{"formula": "titanium telluride (TiTe2)", "sg": "R-3m", "case": "sheet, 1 ML", "xc": "DFT (LDA)", "remark": "doubtful", "E_vac − E_F [eV]": 5.16, "experiment": "TiTe2 (1T-CdI2 type, P-3m1): work function 5.5 eV ((001) face, very-low-energy electron diffraction)"}
{"formula": "ordered In2.5Ga0.5NAs2", "sg": "Cm", "xc": "DFT (r2SCAN)", "volume [A^3/atom]": 22.8}
{"formula": "Y7LuC3N", "sg": "R3m", "xc": "DFT (PBEsol)", "formation enthalpy [eV atom⁻¹]": -0.56}
{"formula": "Cr2AlC MAX phase", "sg": "P63/mmc", "xc": "PBEsol+DMFT", "maximum long-time d-shell magnetic moment in the paramagnetic phase [Bohr magnetons]": 0.355, "largest unscreened (instantaneous) d-shell local moment [Bohr magnetons]": 1.930}